The (101) face of tetragonal La1 Pd4 Sn2 (I4/mcm) (11.7 Å thick film) was studied in r²SCAN, where its density of states within about 0.2 eV of the Fermi level equals 0.522 states/eV per atom.
A v_Ga (q = 0) center (5-fold site) in triclinic Ga3 Sr3 Zn8 (P-1) (pure-element reservoirs, 28-atom supercell) was studied in optB88-vdW (remark: doubtful: it includes the strain energy of another functional's geometry), where its defect formation energy equals 1.09 eV.
Within PET-OMat-S (machine-learned potential), a Zn_Ge center (5-fold site) in tetragonal Ge3 Ru2 (P-4c2) (1 out of 24) is found to have a substitution energy of 0.69 eV.
Within HSE, a Zn_Ga center (5-fold site) in monoclinic Ga4 Pd1 Sc1 (P21/m) (1 out of 16) is found to have a density of states within about 0.4 eV of the Fermi level of 0.239 states/eV per atom.
rhombohedral Mg1 O3 Pt1 (R3c) was studied in GGA-PBEsol, where its bulk modulus equals 199 GPa.
Se substituting for O (site 4 of 4) in NaFeSO4F (P-1) (1 in 16) was studied in GGA-PBEsol, where its substitution energy equals 3.50 eV.
Within GGA-PBEsol, the (11-20) face of trigonal Co1 Cu1 Pd1 Sn1 (P3m1) (5.8 Å thick film) is found to have a density of states within about 0.2 eV of the Fermi level of 0.947 states/eV per atom, a spin polarisation near the Fermi level of -48.35 % and a largest spin moment on one atom of 1.720 μB.
orthorhombic Ga1 Hf3 N1 (Cmcm) was studied in GGA-PBEsol, where its elastic Debye temperature equals 371.7 K.
Within r²SCAN, trigonal Co2 In3 (P-3m1) is found to have an energy of formation of 0.10 eV per atom.
A v_Li (q = 0) center (6-fold site) in rhombohedral Br2 Li4 N1 Na1 (R-3m) (32 atoms per supercell) was studied in SCAN, where its calculated widest gap near the Fermi level equals 1.909 eV and its calculated gap between filled and empty levels equals 0.000 eV.
Within HISS+SOC, the (100) face of orthorhombic Hg1 Te2 Zn1 (Pmn21) (4.4 Å thick film) is found to have a calculated smallest direct gap of 2.601 eV.
Within HSEsol, the (110) face of tetragonal Co1 Ir2 Zn1 (P4mm) (5.7 Å thick film) is found to have a density of states within about 0.2 eV of the Fermi level of 0.339 states/eV per atom, a spin polarisation near the Fermi level of 22.68 % and a largest spin moment on one atom of 2.079 μB.
Within HISS+SOC, cubic H6 Ir1 Na1 Ra1 (F-43m) is found to have a calculated smallest direct gap of 4.784 eV.
The (110) face of tetragonal Ca3 Sr1 Zn2 (P4mm) (7.9 Å thick film) was studied in BLYP (remark: doubtful: it includes the strain energy of another functional's geometry), where its surface energy equals 0.54 J/m².
Within r²SCAN, the (110) face of orthorhombic barium zinc oxysulfide (Pca21) (10.2 Å thick film) is found to have a calculated band gap of 2.45 eV. Experiment gives bulk BaZnOS (Cmcm) a band gap of 3.9 eV (powder, diffuse reflectance).
The (001) face of tetragonal Ge1 Mn1 Zr1 (I4/mmm) (13.5 Å thick film) was studied in r2SCAN+rVV10, where its surface energy equals 1.86 J/m².